DFT results

Pd2Pt4Si3 (Amm2, No. 38) / PBE / d_max from Si to its first coordination shell: 2.926 Å
Ga4Au3Ba (P4/mmm, No. 123) / PET-OMat-S (machine-learned potential) / bulk modulus K: 61 GPa
GaInAs2 (P-4m2, No. 115), at the lattice parameters of InGaP2 / PBEsol / C33: 131.5 GPa / C44: 40.44 GPa
WZnO3 (R-3c, No. 167), +1.5% strain along [11-20], no Poisson relaxation / PBEsol / electronic density of states near the Fermi level (within about 0.2 eV): 0.415 states/eV per atom / E(ε) − E(0): 2.394 meV per atom / axial stress under uniaxial loading (tensile positive): 6.153 GPa
Y4As3F3 (P2/m, No. 10) / PBE / lowest zone-center optical phonon frequency (negative if imaginary): 31.19 cm^-1
Li4NbCu3O8 (C2/m) / PBEsol / cell parameter a: 10.74 Å / lattice parameter b: 5.688 Å / lattice constant c: 5.709 Å / calculated density: 4.839 g/cm3 / mean nearest-neighbour (NN) spacing: 1.980 Å / ∠(a, c) of the conventional cell: 120.2 degrees
Ga4ZnCdO8 (F-43m, No. 216), biaxially strained by -2.4% in the (110) plane / PBEsol (remark: doubtful) / hole eff. mass (directional harmonic avg.): 1.862 mₑ
Al2Mo (Cmmm, No. 65) / r2SCAN / cell volume per atom: 15 Å^3/atom
CaBa3 (P63/mmc, No. 194) / PBEsol / electronic density of states near the Fermi level (within about 0.2 eV): 1.304 states/eV per atom
Al6P2AsSb3 (Pmm2, No. 25) / PBE+D4 / average electron effective mass: 0.27 mₑ
zirconium titanate (ZrTiO4) (Cmmm, No. 65) / PBE0 / calculated energy band gap: 4.5 eV [experiment: ZrTiO4 (alloy, Pbcn): band gap = 3.65 eV (diffuse reflectance at room temperature)]
manganese(II) niobate (MnNb2O6) (P42/mnm, No. 136) / PBEsol / average electron effective mass: 1.50 mₑ